Compound & Space group & Functional & Bulk modulus K [GPa] & measured \\
\hline
Li₈SeS₃ & Pm3̄m & DFT-PBEsol & 40 & - \\
matlockite-type SrFBr & P4/nmm & DFT-PBEsol & 46 & bulk modulus = 52 GPa \\